Computed values

BLYP run on C54 titanium disilicide (Fddd), ε_biax = -2% in the (001) plane finished: average volume per atom = 14.5 Å3/atom [measured: unstrained TiSi2 (Fddd): volume = 14.14 Å³/atom (diffraction)]
rSCAN run on tetragonal GaBP2 (P-4m2) finished: average volume per atom = 15.8 Å3/atom
PBEsol run on tetragonal TiCu2Al (P4mm) finished: average volume per atom = 13.4 Å3/atom [measured: TiCu2Al (Fm-3m): volume = 13.66 Å³/atom (diffraction)]
r2SCAN run on trigonal TiW3Al2C2 (P3m1) finished: average volume per atom = 13.2 Å3/atom